Computed values

| Compound | Symmetry | Case | Method | Remark | Highest phonon wavenumber at q = 0 (without LO–TO splitting) [cm^-1] | measured |
|---|---|---|---|---|---|---|
| beta-GaN | - | uniaxial [110] strain of -2.4%, laterally clamped | PBEsol | without LO-TO splitting | 560 | unstrained GaN (F-43m): highest zone-centre phonon 552 cm⁻¹ |
| Ni2Cu7 | Immm, #71 | - | PBEsol | without LO-TO splitting | 274 | - |